Calculated properties

r2SCAN+rVV10 predicts that CuRbTe (space group P63/mmc) has a V/N of 30 Å³ per atom.
r²SCAN predicts that NbYbBa2O6 (space group Fm-3m) has a V/N of 15 Å³ per atom.
r2SCAN+rVV10 predicts that K4OBr2 (space group C2/m) has a V/N of 30 Å³ per atom. Experiment gives K4OBr2 (I4/mmm) a volume of 31.25 Å³/atom (diffraction).
r²SCAN predicts that NiCo2Ta2Ge (space group Cmcm) has a V/N of 13 Å³ per atom.
r²SCAN gives InSbSe2 (space group R-3m) a V/N of 27 Å³ per atom.
r²SCAN predicts that In2PdLi (space group Fm-3m) has a V/N of 18 Å³ per atom.
r²SCAN predicts that Be3NiCo (space group Cmcm) has a V/N of 8 Å³ per atom.
r²SCAN predicts that Mg2Ni (space group I4/mcm) has a V/N of 17 Å³ per atom. As measured, Mg2Ni (P6222) has a volume of 17.25 Å³/atom (diffraction).